DFT results

rVV10 predicts that C20H14N2 (P-1) (remark: doubtful: the cell isn't fully relaxed) has a volume of 8.9 Å³/atom. When it is measured, the volume is 9.23 Å³/atom (293 K, diffraction).
r2SCAN predicts that CLa2NNi4Sb2 (C2/m) (under uniaxial strain of +0.75% in the [010] direction) has a volume of 16.6 Å³/atom.